Calculated properties

PtSi (space group Pm-3m), using the RuSi cell parameters
functional: LAK
calculated energy gap: 0.00 eV
observed: unstrained PtSi (B31, Pnma): band gap = 0 eV (a metal, no gap)

MgAs2 (space group I4122)
functional: DSH
calculated Eg^dir: 1.542 eV

Au2Cu3 (space group I4/mmm), at 3 gigapascals
functional: r2SCAN-L
density of electronic states g(E) within roughly 0.2 eV on either side of the Fermi level: 0.288 states/eV per atom

NbMoN2 (space group Pnnm)
functional: PET-MAD-S 1.6 (machine-learned potential)
remark: without LO-TO splitting
ω_max(Γ): 580 1/cm

Pd2AuZn3 (space group P4/mmm), +1.5% biaxial strain in the (001) plane, other dimensions held
functional: revTPSS
density of electronic states g(E) within roughly 0.2 eV on either side of the Fermi level: 0.320 states/eV per atom

MgZnCuInS4 (space group I-4), +4.5% shear strain between [001] and [110]
functional: r²SCAN
calculated Eg^dir: 1.335 eV

LaYRhNi (space group Amm2)
functional: AM05
remark: doubtful: it includes the strain energy of another functional's geometry
formation energy from the elements: -0.50 eV per atom

PtSeO4 (space group I-4)
functional: optB86b-vdW
electron band mass: 0.69 m₀

CaMgO2 (space group P4/nmm)
functional: rigid-ion Morse (force field)
cell volume per atom: 13.0 Å³/atom

MgCdZn2S4 (space group Cm)
functional: SevenNet-0+D3(BJ) (machine-learned potential)
cell volume per atom: 21.5 Å³/atom

CoTeO (space group P4/nmm)
functional: HSE12s
density of electronic states g(E) within roughly 0.4 eV on either side of the Fermi level: 0.161 states/eV per atom
spin polarization around the Fermi energy: 24.10 %
maximum spin magnetic moment on a single atom: 2.689 Bohr magnetons

AuBi3O6 (space group P2/m)
functional: r2SCAN-L
calculated Eg^dir: 1.198 eV

CaBiS2Br (space group C2/m), +2% biaxial strain in the (010) plane
functional: WC
calculated energy gap: 1.99 eV

Hf2NiAl3 (space group R-3m)
functional: LAK
formation energy from the elements: -0.57 eV per atom

VPt2Se4Te2 (space group C2/m)
functional: r2SCAN+rVV10
density of electronic states g(E) within roughly 0.2 eV on either side of the Fermi level: 0.311 states/eV per atom
spin polarization around the Fermi energy: 33.26 %
maximum spin magnetic moment on a single atom: 1.772 Bohr magnetons

MgZnSi2P4 (space group Cm)
functional: HSE
calculated energy gap: 1.12 eV

Fe3Ge (space group Pm-3m), +1.6% biaxial strain parallel to (001)
functional: HSE
calculated energy gap: 0.00 eV

KAlSi (space group P-6m2)
functional: PET-MAD-S 1.6 (machine-learned potential)
cell volume per atom: 27.9 Å³/atom

3R-MoSe2
functional: CHGNet 0.3.0+D3(BJ) (machine-learned potential)
cell volume per atom: 19.8 Å³/atom

zircon-type ScVO4 (space group I4_1/amd)
functional: r²SCAN
cell volume per atom: 11.8 Å³/atom
observed: volume = 11.79 Å³/atom (296 K, diffraction)

AgAuCl4 (space group C2/c), -2% biaxial strain parallel to (001)
functional: r2SCAN+D3(BJ)-ATM+SOC
cell volume per atom: 24.2 Å³/atom
observed: unstrained AgAuCl4 (C2/c): volume = 24.88 Å³/atom (diffraction)

Mg4Zn2Te3S3 (space group P1)
functional: GGA-PBEsol
εs: 8.9

tetragonal BaO2 (space group I4/mmm), under +1.5% shear between [001] and [110]
functional: MACE-MPA-0 (machine-learned potential)
strain energy: 0.392 meV per atom
shear component of the stress tensor: 0.480 GPa

In4NP2Sb (space group P3m1)
functional: PET-MAD-S 1.6 (machine-learned potential)
cell volume per atom: 24.9 Å³/atom